Calculated properties

crystal  symmetry  system  theory  result  observed
Sb2O3  P-3m1  -  r²SCAN  volume 14.0 Å³/atom  Sb2O3 (Fd-3m): volume = 17.10 Å³/atom (diffraction)
Li2O6TeZr  No. 146  +1.6% biaxial strain in the (0001) plane  PBE  lowest ω_opt(Γ) (< 0 if imaginary) 146.8 cm⁻¹; average electronic part of the relative permittivity 4.382; n_avg (long-wavelength limit, mean over directions) 2.093; refractive index difference ne − no 0.035  -
BiFe3GaMn3  No. 187  -3% uniaxial strain along [0001]  AM05  D(E) averaged from about 0.2 eV below to about 0.2 eV above EF 0.882 states/eV per atom; spin polarization near EF 12.50 %; maximum local spin moment 2.094 Bohr magnetons  -
hexagonal NiSe  P63/mmc  at 7.5 GPa  LDA  theoretical Eg 0.00 eV  -
Hg3S2Se  No. 156  -  PET-OMat-S (machine-learned potential)  volume 28.2 Å³/atom  -
Ge2SSe  Amm2  -  rev-vdW-DF2  volume 21.6 Å³/atom  -
ScIn2P2Sb  P-6m2  on the lattice of ScIn2P2As  PBE+D3(BJ)  D(E) averaged from about 0.2 eV below to about 0.2 eV above EF 0.478 states/eV per atom  -
AlGaInP3  No. 8  +1% uniaxial strain along [010]  PBE0@PBE  theoretical Eg 2.85 eV  -